Simulation summary

Task: estimate the SCAN0 result for monoclinic Zn4HgS2Te3 (No. 8).
Answer: theoretical smallest direct gap 2.319 eV

Task: estimate the GW (G0W0 from r2SCAN) result for C6H4FNO (P21).
Answer: theoretical smallest direct gap 2.293 eV

Task: estimate the HSE06 result for rhombohedral SrHfO3 (No. 167).
Answer: theoretical smallest direct gap 5.829 eV
As measured, SrHfO3 (Pnma) has a band gap of 6.1 eV (film, spectroscopic ellipsometry).

Task: estimate the DD-r2SCANH result for triclinic C14H10N4O4 (No. 2) (at a pressure of 0.5 GPa).
Answer: theoretical smallest direct gap 6.406 eV